First-principles data

Compound, Symmetry, Case, Theory, Remark, Result, expt.
Gd3WO6(BO3), P63, -, r²SCAN, -, shear modulus G 63 GPa; modulus of elasticity 162 GPa, -
calcium titanium platinum phosphide Ca2TiPt7P3, I-4m2, (001) face, the study of adsorption in HSE06+D4 (starting from r2SCAN's structures), -, energy of adsorption of CO from the D4-corrected HSE06 hybrid functional -1.22 eV, -
zirconium gallium germanide ZrGaGe, Cmcm, "(131) face, slab: large", RPBE, -, DFT-RPBE adsorption energy E_ads of O -1.14 eV, -
copper(II) oxide, P42/mmc, -, r²SCAN, -, site magnetic moment (max.) 0.58 μB; μ_0M 0.00 T; FM stabilisation energy against the most favourable competing order -39 meV per magnetic atom, "CuO (C2/c): ordered moment = 0.68 μB (for Cu, roughly, at a low temperature)"
lanthanum indium hydride La2InH2, I4/mmm, -, r²SCAN, -, incompressibility 54 GPa, -
scandium aluminum telluride Sc2AlTe, Cmcm, -, r²SCAN, -, V/N 23.2 Å³ per atom, -
CsZr2Br9, P2/c, -, r2SCAN+rVV10, -, V/N 33.3 Å³ per atom, -
intermetallic CePd5Al2, I4/mmm, -, r²SCAN, the magnetic order is undecided, site magnetic moment (max.) 0.80 μB; μ_0M 0.00 T; absolute DOS spin polarization at E_F 0.00 %, "saturation moment per atom = 0.25 μB (tetragonal ZrNi2Al5-type, single crystal, in a saturating field, 0.3 K, capacitive Faraday magnetometry)"
intermetallic Pr2Au5Zn5, Pmmm, -, r2SCAN+rVV10, -, formation enthalpy -0.53 eV/atom, -
lanthanum hafnium nitride LaHf2N3, P-3m1, (0001) face, r²SCAN, -, surface energy γ 1.69 J/m^2, -
scandium zirconium nitride ScZr7N8, C2/m, -, r2SCAN+rVV10, -, weighted surface energy γ̄ (Wulff shape) 1.86 J/m^2; ECS flatness 1; equilibrium crystal shape (ECS) elongation 1; sphericity of the Wulff shape 0.81; E_f of a 5 nm nanoparticle -1.858 eV/atom, -
intermetallic SrLa4Pt4, Pnma, -, r²SCAN, -, weighted surface energy γ̄ (Wulff shape) 0.832 J/m^2; area fraction of the dominant facet family in the Wulff shape 21 %; ECS flatness 1.03; equilibrium crystal shape (ECS) elongation 1; sphericity of the Wulff shape 0.97; E_f of a 5 nm nanoparticle -0.914 eV/atom, -
intermetallic CdSnBi2(312), I-42d, -, r²SCAN, -, surface energy γ 0.37 J/m^2, -
intermetallic Zr2CoNi, Amm2, -, r²SCAN, -, site magnetic moment (max.) 0.89 μB; μ_0M 0.00 T; absolute DOS spin polarization at E_F 0.00 %; FM stabilisation energy against the most favourable competing order -9 meV per magnetic atom, -
titanium tantalum carbide TiTaC, P3m1, (0001) face, r²SCAN, -, surface energy γ 2.27 J/m^2, -
Sc6CoRu5, Immm, -, r²SCAN, -, shear modulus G 57 GPa; modulus of elasticity 150 GPa, -
ordered AgIn0.5Al0.5Se2, I-4, -, DD-RSH-CAM with spin-orbit coupling, -, computed band gap E_g 2.03 eV, -
Cu3SiTe4, I-42m, -, r2SCAN+rVV10, -, net magnetic moment μ 0.00 μB per atom, -
BaTe2O6, Cmcm, Sn_Te center, "the study of a defect (r2SCAN, against HSE06's band edges, with one trapped carrier's self-interaction removed)", -, "ΔE_f of the defect at midgap under optimal growth conditions for its formation 1.30 eV; defect formation energy E_f (most stable site, E_F at mid-gap, growth conditions favoring the defect) 1.30 eV", -
Er2Te4O11, C2/c, -, r²SCAN, -, energy to create one oxygen vacancy on a crystal facet 2.65 eV, -
hafnium germanide Hf5Ge3, P63/mcm, (10-10) face, GGA-PBEsol, -, surface energy γ 2.02 J/m^2, -
Zr4CoBi2, I4/mcm, -, r²SCAN, -, formation enthalpy -0.42 eV/atom, -
cesium hexafluorohafnate, P-3m1, -, r²SCAN, -, position of the hole polaron level relative to the valence band edge 4.71 eV; E_ST (hole) 1.89 eV, -
intermetallic NdAu2Al3, P6/mmm, -, r²SCAN, -, V/N 19.1 Å³ per atom, -
cesium gadolinium mercury telluride CsGdHgTe3, Cmcm, -, r2SCAN+rVV10, -, effective mass of electrons 0.36 mₑ, -
zinc vanadium oxide Zn2V4O9, P-1, -, r2SCAN+U, -, crystallographic density D_x 5.26 g/cm³; formation energy with respect to competing phases 59 meV/atom, -
ordered In0.5Ga0.5Se0.5S0.5(0001), P-3m1, -, r2SCAN+rVV10, -, valence band maximum below the vacuum level 5.81 eV, -
ordered GaAs0.75P0.25, P-43m, -, r²SCAN, -, formation enthalpy -0.46 eV/atom, -
calcium platinum phosphide Ca2Pt8P, P-6m2, (0001) face, r²SCAN, -, WF 3.78 eV, -
intermetallic CaYIn6, P4/mmm, -, r²SCAN, -, E_surf for the lowest-energy termination of the most easily formed face 0.39 J/m^2; WF of the most easily formed facet in its most stable termination 4.15 eV, -
aluminum monosulfide, R-3m, -, HSE, -, computed band gap E_g 2.49 eV, -
TiV2C, Cmcm, dilute B solute, r²SCAN, -, enthalpy of solution of B substituting for C -1.57 eV; solution energy of B on the C site at saturation 0.42 eV; B_C defect relaxation volume ΔV_rel 2.9 Å^3, -